Simulation summary

According to DFT (PBE), cadmium mercury selenide (CdHgSe2) (space group #115) ((001) biaxial strain, ε = -3%) has a mean atomic volume of 29.7 Å³ per atom.
At the DFT (PBEsol) level, the Pd-Ni compound Pd3Ni5 (space group #6) ((001) biaxial strain, ε = -2.4%) shows a total magnetic moment per atom of 0.53 μ_B/atom.
According to DFT-LDA, Sr2Pd2In (space group C2/c) (+4.5% biaxial strain in the (100) plane, other dimensions held) has a N(E) within ~0.2 eV of EF of 0.492 states/eV per atom.
At the MACE-MPA-0+D3(BJ) (machine-learned potential) level, lead tin titanium oxide (Pb3SnTi2O9) (space group #8) shows an E_f of -2.22 eV/atom.
According to DFT (PBEsol), AlBAs2 (space group #24) (under uniaxial strain of -2% in the [001] direction) has a mean atomic volume of 17.7 Å³ per atom.
At the PET-OMat-S (machine-learned potential) level, Hf7V (space group P-6m2) shows an elastic stiffness coefficient c44 of 46.77 GPa, a ν (Hill average) of 0.305, a longitudinal sound velocity vl (polycrystalline) of 3.673 km s⁻¹, a speed of sound (shear waves, polycrystal) of 1.945 km s⁻¹ and a Debye temperature from elastic constants of 232.8 K.
At the DFT (r2SCAN) level, GeSi5C5Sn (space group #8) shows a computed band-gap energy of 0.31 eV.
At the DFT (PBE) level, hafnium zirconium tin sulfide (HfZr2SnS8) (space group #12) ((001) biaxial strain, ε = -3%) shows an a of 12.38 Å, a b of 7.187 Å, a c-axis lattice parameter of 7.414 Å, a density of 4.449 g/cc, an average nearest-neighbour interatomic distance of 2.554 Å and a minimum first-shell distance around Sn of 2.600 Å.
According to SevenNet-l3i5 (machine-learned potential), Sr2SbF (space group #123) (remark: without LO-TO splitting) has a highest phonon wavenumber at q = 0 (without LO–TO splitting) of 148 cm^-1.
According to rev-vdW-DF2, WMo2VO8 (space group Pmm2) has a mean atomic volume of 11.3 Å³ per atom.
According to HSE06@PBE, a two-dimensional (2D) nanosheet of tungsten molybdenum oxide (WMo3O12) (ε_biax = -2% in plane) has a computed min. direct gap of 3.745 eV.
According to DFT (r2SCAN), PdNi3GeSi3 (space group #6) (remark: doubtful: it includes the strain energy of another functional's geometry) has an E_f of -0.41 eV/atom.
At the PET-OMat-S (machine-learned potential) level, ruthenium cobalt silicide (RuCo3Si8) (space group #65) shows a lowest optical phonon frequency at Γ (imaginary shown as negative) of 79.25 cm^-1.
According to DFT (r2SCAN), manganese nickel oxide (MnNi7O8) (space group #225) has a max. atomic spin moment ms of 4.410 μ_B.
According to HSE06@PBE, HfSiO4 (space group #15) has a computed min. direct gap of 6.070 eV.
According to SevenNet-0 (machine-learned potential), SrPbSn2O6 (space group I-42m) has a lowest optical phonon frequency at Γ (imaginary shown as negative) of -104.1 cm^-1.
According to DFT (PBEsol), indium selenide (InSe) (space group #140) has a density of 6.113 g/cc, an average nearest-neighbour interatomic distance of 2.803 Å, an a of 7.916 Å, a c-axis lattice parameter of 6.721 Å and an average distance from the Se site to its 2 nearest neighbors of 2.618 Å. As measured, InSe (phase not stated) has a density of 5.55 g/cm³.
According to DFT (PBE), beta-FeB ((001) biaxial strain, ε = -0.75%) has a mean atomic volume of 8.0 Å³ per atom. Experiment gives unstrained FeB (Pnma) a volume of 8.23 Å³/atom (300 K, diffraction).
According to PET-OMat-S (machine-learned potential), CoRhAsBi (space group #156) (remark: without LO-TO splitting) has a highest phonon wavenumber at q = 0 (without LO–TO splitting) of 240 cm^-1.
According to PET-OMat-S+D3(BJ) (machine-learned potential), WMoS3Se (space group P3m1) (-3% uniaxial strain along [0001]) has an elastic strain energy of 3.382 meV/atom and a longitudinal stress in uniaxial tension (+) or compression (−) of -2.124 GPa.
According to LAK, PbSi3C3Sn (space group #25) has a computed band-gap energy of 0.00 eV.
At the DFT (r2SCAN) level, the Fe-Co compound Fe3Co (space group #123) (remark: doubtful: it includes the strain energy of another functional's geometry) shows an E_f of -0.13 eV/atom.
At the DFT (PBE) level, tin lead silicide (Sn2PbSi) (space group #160) (at the lattice parameters of Sn2GeSi) shows a N(E) within ~0.2 eV of EF of 0.085 states/eV per atom.
According to GFN1-xTB (tight binding), NbWSSe3 (space group #156) has a B0 of 52 GPa.